First-principles data

Crystal & Symmetry & Case & Method & Remark & Result & observed \\
\hline
V2Cd2O7 & C2/m, #12 & - & HSE06 & - & computed bandgap 3.95 eV & - \\
NbInGa6Sb8 & F-43m & - & r²SCAN+rVV10 & - & heat of formation -0.06 eV per atom & - \\
Ga27As25N2 & P1, #1 & - & HSE06 & - & heat of formation -0.40 eV per atom & - \\
NiTiP2O8 & P2_1/c, #14 & - & r²SCAN+U & - & average volume per atom 11.1 Å3/atom & - \\
Zn7B36N36 & Cm & - & HSE06 & - & computed bandgap 0.00 eV & - \\
Rh2SmGe2(103) slab & P4/nmm, #129 & - & r2SCAN & - & vacuum work function 4.17 eV & - \\
IrW3Nb2 & P4/mmm, #123 & - & r2SCAN & - & heat of formation -0.15 eV per atom & - \\
ZrMnNi4 & F-43m & (111) surface & r2SCAN & - & surface energy σ 2.27 J m⁻² & - \\
Ga2Ni3Ge & P-6m2, #187 & - & r2SCAN & - & bulk elastic modulus 151 GPa & - \\
Ti4SiN3 & P6_3/mmc, #194 & - & r2SCAN & - & average volume per atom 10.9 Å3/atom & - \\
ordered Zr3Ge0.5Si0.5 & P-4, #81 & - & r2SCAN & - & bulk elastic modulus 115 GPa & - \\
Hf9ScN12(132) slab & C2/m, #12 & - & r2SCAN & - & surface energy σ 1.44 J m⁻² & - \\
TaScMn2O6 & P1, #1 & - & r²SCAN+U & - & ΔE for the lowest-energy site swap of two unlike atoms 0.01 eV & - \\
Ti8O15 & C2/m, #12 & - & r2SCAN & - & magnetization M 0.00 Bohr magnetons per atom & - \\
CdNa2GeS4 & I-4, #82 & - & r²SCAN+rVV10 & - & heat of formation -0.93 eV per atom & - \\
RuAc5S4 & C2/m, #12 & - & r2SCAN & - & bulk elastic modulus 63 GPa & - \\
Ni3CoSi4 & Pm, #6 & - & r2SCAN & - & rigidity modulus 92 GPa; modulus of elasticity in tension 237 GPa & - \\
CuZr6Si8S4(010) slab & Cmcm, #63 & slab: large & r2SCAN & - & r²SCAN adsorption energy of H 0.80 eV; DFT-r2SCAN CO adsorption energy -0.45 eV; r2SCAN adsorption energy of H relative to that of CO 1.25 eV & - \\
CuMgNaSi & Pmn2_1, #31 & - & r2SCAN & - & magnetization M 0.00 Bohr magnetons per atom & - \\
Cu12Bi11GdCaSr11S36 & Pm, #6 & - & r2SCAN & the magnetic order is undecided & highest magnetic moment on any atom 6.99 Bohr magnetons; spontaneous magnetization 0.05 T; energy change from FM to the most stable non-FM ordering 0.0 meV per magnetic atom & - \\
Co2Ni2Ge & R-3m & - & r2SCAN & - & bulk elastic modulus 194 GPa & - \\
NiCa2TeO6(100) slab & P2_1/c, #14 & - & r2SCAN & - & surface energy σ 1.34 J m⁻² & - \\
MgFe2O4 & R-3m & - & r²SCAN+U & - & average volume per atom 11.3 Å3/atom & MgFe2O4 (P4122): volume 9.98 Å³/atom (diffraction) \\
HgCuZr & Pnma, #62 & - & r2SCAN & - & heat of formation -0.06 eV per atom & - \\